| compound | space group | experiment | functional | volume [Å³/atom] |
|---|---|---|---|---|
| beryllium dihydride | P-4m2 | BeH2 (Ibam): volume 8.09 Å³/atom (diffraction) | r²SCAN | 8.1 |
| N5 Nb1 Ti4 | C2/m | - | r²SCAN | 9.7 |
| CaLa5 | P-3m1 | - | r²SCAN | 39.4 |
| Cd1 Cs2 Ge1 I6 | Fm-3m | - | r²SCAN | 42.5 |